Calculated properties

r2SCAN gives huntite-type yttrium gallium borate a maximum phonon wavenumber of 1442 cm⁻¹, a maximum ω_LO(Γ) of 1442 cm⁻¹, an average phonon frequency of 543 cm⁻¹, a Debye temperature from the mean phonon frequency of 1042 K, a maximum phonon gap width Δω_max of 209 cm⁻¹ and an energy of zero-point lattice vibrations of 101.0 meV per atom.
r2SCAN+rVV10 and r2SCAN gives BaSrAs2 [P-62m] (remark: signs depend on the cell's orientation) a piezoelectric constant d11 of -4.9 pC/N.
r2SCAN predicts that majindeite (Mg2Mo3O8) (remark: signs depend on the cell's orientation) has a SHG tensor component d33 of 8.26 pm/V and a SHG tensor component d31 of -7.27 pm/V.
r2SCAN predicts that half-Heusler TmNiBi (remark: signs depend on the cell's orientation) has a piezoelectric stress coefficient e14 of 0.20 C/m2.
r2SCAN predicts that Sr2Fe2OS2F2 [I4/mmm] (300 K) has a third-order anharmonic force in classically sampled thermal configurations as a percent of the harmonic force of 20, a 100 × τ_4ph⁻¹/τ_total⁻¹ for heat-carrying modes of 18 and a percentage of κ_lat carried by phonon coherences of 10.
r2SCAN and r2SCAN+rVV10 gives Ca3AsCl3 [Pm-3m] an ε_s of 9.
r2SCAN with spin–orbit coupling gives mobile holes (h⁺) in MgGa2GeN4 [I-42m] an absolute Seebeck coefficient S(T = 600 K) at doping level N = 1e+18 cm⁻³ of 756 μV/K, an absolute Seebeck coefficient S(T = 600 K) at doping level N = 1e+19 cm⁻³ of 558 μV/K, an absolute Seebeck coefficient S(T = 600 K) at doping level N = 1e+20 cm⁻³ of 362 μV/K and an absolute Seebeck coefficient S(T = 600 K) at doping level N = 1e+21 cm⁻³ of 180 μV/K.
r2SCAN predicts that TiAsTe [Immm] has a ħω_max of 37 meV.
Measurements on BaPr2MnS5 (I4/mcm) find a volume of 23.84 Å³/atom (diffraction). r2SCAN predicts that BaPr2MnS5 [I4/mcm] has a mean atomic volume of 24 Å³ per atom.
r2SCAN gives γ-Nb4N3 a vibrational free energy at 50 K of 60 meV per atom, a vibrational free energy at 100 K of 59 meV per atom, a vibrational free energy at 200 K of 48 meV per atom, a vibrational free energy at 298 K of 30 meV per atom, a vibrational free energy at 600 K of -64 meV per atom and a vibrational free energy at 1000 K of -244 meV per atom.
r2SCAN with spin–orbit coupling gives ZnGaAlTe4 [I-4] an intrinsic σ/τ along the a axis at 600 K of 1.8e-05 ×10¹⁸ per Ω m s, an intrinsic σ/τ along the a axis at 900 K of 0.0021 ×10¹⁸ per Ω m s, a conductivity-to-relaxation-time ratio (undoped, c direction, 600 K) of 1.6e-05 ×10¹⁸ per Ω m s and a conductivity-to-relaxation-time ratio (undoped, c direction, 900 K) of 0.0019 ×10¹⁸ per Ω m s.
r2SCAN+rVV10 predicts that Sc2GeSe4 [Fd-3m] has a calculated band-gap energy of 0.8 eV.